Computed values

HgIn [R-3m], -1.2% biaxial strain in the (0001) plane by r2SCAN => density of states N(E) averaged over approximately E_F ± 0.2 eV 0.396 states/eV per atom, average electron speed at the Fermi level 13.14 10⁵ m/s
columbium carbide [P63mc] by r2SCAN => V/N 14.1 Å^3/atom [expt.: NbC (Fm-3m): volume = 11.16 Å³/atom (diffraction)]
YMnB3C [Pbam] by PBE => cell length a 5.765 angstrom, b-axis lattice constant 10.97 angstrom, c 3.492 angstrom
SiGeO4 [Pmn21] by RPBE => hole eff. mass (directional harmonic avg.) 1.349 m_e
SnMgO2, sheet, +2% biaxial strain in its plane by LDA (remark: doubtful: it relaxed to a cell whose proportions differ from the given one's by over 8%) => calculated minimum direct energy gap 2.102 eV
AlNbO4 [Pnc2], -0.75% biaxial strain in the (100) plane by PBEsol (remark: without LO-TO splitting) => highest-frequency Γ mode without LO–TO splitting 877 cm⁻¹
SrSnS2 [Pmm2] by PBEsol => density ρ 4.403 g/cm3, ⟨d_NN⟩ 2.842 angstrom, cell length a 4.143 angstrom, b-axis lattice constant 5.861 angstrom, c 4.201 angstrom, mean bond length between the Sr site and its 6 nearest neighbours 2.947 angstrom
Cu6TaNbS8 [P-42m] by PBEsol => calculated E_gap 1.73 eV
Zr2MoN3 [Immm] by MACE-MPA-0 (machine-learned potential) => ΔE_f -1.25 eV atom⁻¹
Na2MgSe2 [Ibam], -2.4% uniaxial strain along [001] by LAK (remark: doubtful) => hole eff. mass (directional harmonic avg.) 1.183 m_e
spinel dicobalt silicate, +0.8% biaxial strain in the (110) plane by r2SCAN => density of states N(E) averaged over approximately E_F ± 0.4 eV 0.553 states/eV per atom, spin polarization near E_F -99.93 %, largest single-site spin moment (m_max) 2.683 μ_B [expt.: unstrained Co2SiO4 (orthorhombic, Pnma): ordered moment = 3.3 μB (for Co, 4.2 K)]
HfMoSe4 [P-6m2], at 6 GPa by rev-vdW-DF2 => cell length a 3.401 angstrom, c 12.14 angstrom, density ρ 8.060 g/cm3, ⟨d_NN⟩ 2.583 angstrom, mean bond length between the Hf site and its 6 nearest neighbours 2.618 angstrom